Calculated properties

At the PET-OMat-S (machine-learned potential) level, MgCdNi4O8 (I-4m2) shows an elastic constant C44 of 74.02 GPa, a Poisson's ratio (Hill average) of 0.329, a longitudinal speed of sound in a polycrystal of 6.006 km/s, a transverse speed of sound in a polycrystal of 3.034 km/s and an elastic Debye temperature of 456.7 K.
According to GFN1-xTB (tight binding), PtCo3Si4 (R3) has an elastic constant C44 of 58.11 GPa.
Experimentally, TeO2 (P43212) has a C44 of 26.9 GPa (single crystal, resonant ultrasound down to 10 K). At the PET-OMAD-S (machine-learned potential) level, TeO2 (P43212) shows an elastic constant C44 of 32.41 GPa.
Experiment gives YS (Fm-3m) a C44 of 30 GPa, a Poisson's ratio of 0.284 (single crystal, isotropic average of ultrasonic single-crystal elastic constants), a longitudinal speed of sound of 5.79 km/s (from the elastic constants, on a single crystal), a transverse speed of sound of 3.18 km/s (from the elastic constants, on a single crystal) and a Debye temperature of 370 K (from elastic constants, calculated from measured sound velocities, sound velocity). According to PW91, rock-salt YS has an elastic constant C44 of 23.79 GPa, a Poisson's ratio (Hill average) of 0.293, a longitudinal speed of sound in a polycrystal of 5.718 km/s, a transverse speed of sound in a polycrystal of 3.095 km/s and an elastic Debye temperature of 371.7 K.
At the MACE-MPA-0 (machine-learned potential) level, SrPbSn (P63/mmc) shows an elastic constant C44 of 19.76 GPa, a Poisson's ratio (Hill average) of 0.333, a longitudinal speed of sound in a polycrystal of 2.631 km/s, a transverse speed of sound in a polycrystal of 1.317 km/s and an elastic Debye temperature of 135.1 K.
At the PET-MAD-S 1.6 (machine-learned potential) level, Cs2TiWI6 (P-3m1) shows an elastic constant C44 of 14.41 GPa, a Poisson's ratio (Hill average) of 0.254, a longitudinal speed of sound in a polycrystal of 2.419 km/s, a transverse speed of sound in a polycrystal of 1.389 km/s and an elastic Debye temperature of 137.6 K.
At the MACE-MPA-0 (machine-learned potential) level, BiInCo4 (P-6m2) shows an elastic constant C44 of 16.83 GPa, a Poisson's ratio (Hill average) of 0.378, a longitudinal speed of sound in a polycrystal of 3.894 km/s, a transverse speed of sound in a polycrystal of 1.726 km/s and an elastic Debye temperature of 237.5 K.
According to MS2, B2 RhAl (Pm-3m) has an elastic constant C44 of 125.2 GPa, a Drude plasma energy (mean over directions) of 4.693 eV, a resistivity times mean free path, ρλ (mean over directions) of 18.68 10⁻¹⁶ Ω m², a Poisson's ratio (Hill average) of 0.289, a longitudinal speed of sound in a polycrystal of 6.604 km/s and a transverse speed of sound in a polycrystal of 3.597 km/s.
At the SevenNet-0 (machine-learned potential) level, SrEuNF (R3m) shows an elastic constant C44 of 26.97 GPa, a Poisson's ratio (Hill average) of 0.276, a longitudinal speed of sound in a polycrystal of 4.088 km/s, a transverse speed of sound in a polycrystal of 2.274 km/s and an elastic Debye temperature of 285.3 K.
At the PET-OMat-S (machine-learned potential) level, CoPtSi (F-43m) shows an elastic constant C44 of 44.63 GPa, a Poisson's ratio (Hill average) of 0.349, a longitudinal speed of sound in a polycrystal of 4.999 km/s, a transverse speed of sound in a polycrystal of 2.407 km/s and an elastic Debye temperature of 334.6 K.
Measurements on Ti (P63/mmc) find a C44 of 46.5 GPa (α (hcp), single crystal, 298 K), a Poisson's ratio of 0.33 (hcp), a longitudinal speed of sound of 6070 m/s, or 6.07 km/s (298 K), a transverse speed of sound of 3.125 km/s (polycrystal, 295 K) and a Debye temperature of 420 K (low-temperature value). According to GFN1-xTB (tight binding), alpha-Ti (P63/mmc) has an elastic constant C44 of 46.27 GPa, a Poisson's ratio (Hill average) of 0.339, a longitudinal speed of sound in a polycrystal of 7.263 km/s, a transverse speed of sound in a polycrystal of 3.584 km/s and an elastic Debye temperature of 455.2 K.
According to MACE-MPA-0+D3(BJ) (machine-learned potential), BaCsClBr2 (P4/mmm) (with the lattice vectors of CsPbClBr2) has an elastic constant C44 of 1.30 GPa.
At the PBE level, InI (Pm-3m) shows an elastic constant C44 of 4.40 GPa, a Poisson's ratio (Hill average) of 0.344, a longitudinal speed of sound in a polycrystal of 2.206 km/s, a transverse speed of sound in a polycrystal of 1.074 km/s and an elastic Debye temperature of 107.1 K.
At the MACE-MPA-0 (machine-learned potential) level, MnLa2N2Cl2 (I4/mmm) (remark: doubtful: it relaxed to a cell whose proportions differ from the given one's by over 8%) shows an elastic constant C44 of 15.20 GPa, a Poisson's ratio (Hill average) of 0.218, a longitudinal speed of sound in a polycrystal of 3.757 km/s, a transverse speed of sound in a polycrystal of 2.256 km/s and an elastic Debye temperature of 276.2 K.
At the PBEsol level, Ga3AlN2P2 (P3m1) shows an elastic constant C44 of 51.91 GPa, a Poisson's ratio (Hill average) of 0.279, a Vickers hardness (empirical estimate) of 9.003 GPa, a longitudinal speed of sound in a polycrystal of 6.624 km/s, a transverse speed of sound in a polycrystal of 3.667 km/s and an elastic Debye temperature of 490.3 K.
Experiment gives Sn (I41/amd) a Poisson's ratio of 0.36, a Vickers hardness of 0.05 GPa, a transverse speed of sound of 1.67 km/s (293 K, isotropic solid) and a Debye temperature of 196 K (calorimetric). Experiment gives Sn (phase not stated) a longitudinal speed of sound of 3.32 km/s (bulk (plate) velocity). At the PET-OMat-S (machine-learned potential) level, Sn (P63/mmc) shows an elastic constant C44 of 15.92 GPa, a Poisson's ratio (Hill average) of 0.277, a Vickers hardness (empirical estimate) of 2.761 GPa, a longitudinal speed of sound in a polycrystal of 3.324 km/s, a transverse speed of sound in a polycrystal of 1.848 km/s and an elastic Debye temperature of 184.2 K.
At the PET-OMat-S (machine-learned potential) level, Cu2CdMgO4 (R3m) shows an elastic constant C44 of 16.61 GPa, a Poisson's ratio (Hill average) of 0.397, a longitudinal speed of sound in a polycrystal of 5.247 km/s, a transverse speed of sound in a polycrystal of 2.168 km/s and an elastic Debye temperature of 310.9 K.
At the PBEsol level, CaF2-type Al2Pt (with the lattice vectors of PtGa2) shows an elastic constant C44 of 46.03 GPa, a Poisson's ratio (Hill average) of 0.358, a longitudinal speed of sound in a polycrystal of 4.829 km/s, a transverse speed of sound in a polycrystal of 2.271 km/s and an elastic Debye temperature of 293.8 K.
Experimentally, HfN (Fm-3m) has a C44 of 150 GPa (rock salt), a Poisson's ratio of 0.25 (cubic) and a Debye temperature of 291 K (NaCl type, 298 K, diffraction, X-ray Debye-Waller factors). According to LDA, rock-salt HfN (Fm-3m) has an elastic constant C44 of 130.4 GPa, a Poisson's ratio (Hill average) of 0.255, a longitudinal speed of sound in a polycrystal of 6.174 km/s, a transverse speed of sound in a polycrystal of 3.540 km/s and an elastic Debye temperature of 524.0 K.
At the PET-OMAD-S (machine-learned potential) level, TaSiC2 (R3m) shows an elastic constant C44 of 56.15 GPa.
In the lab, BaTiO3 (P4mm) shows a Poisson's ratio of 0.31 (polycrystal), a longitudinal speed of sound of 5.5 km/s and a transverse speed of sound of 3160 m/s (298 K, poled ceramic, constant D (piezoelectrically stiffened)). At the MACE-MPA-0 (machine-learned potential) level, rhombohedral BaTiO3 (R3m) shows an elastic constant C44 of 37.62 GPa, a Poisson's ratio (Hill average) of 0.294, a longitudinal speed of sound in a polycrystal of 5.411 km/s, a transverse speed of sound in a polycrystal of 2.921 km/s and an elastic Debye temperature of 407.9 K.
At the MACE-MPA-0 (machine-learned potential) level, Co12TaTi3 (R-3m) shows an elastic constant C44 of 71.76 GPa.
At the SevenNet-l3i5 (machine-learned potential) level, MoTiN (I41md) shows an elastic constant C44 of 73.47 GPa, a Poisson's ratio (Hill average) of 0.324, a longitudinal speed of sound in a polycrystal of 6.939 km/s, a transverse speed of sound in a polycrystal of 3.539 km/s and an elastic Debye temperature of 512.3 K.
According to MACE-MPA-0 (machine-learned potential), GeNb2O6 (R3) has an elastic constant C44 of 27.48 GPa, a Poisson's ratio (Hill average) of 0.247, a longitudinal speed of sound in a polycrystal of 4.580 km/s, a transverse speed of sound in a polycrystal of 2.655 km/s and an elastic Debye temperature of 363.2 K.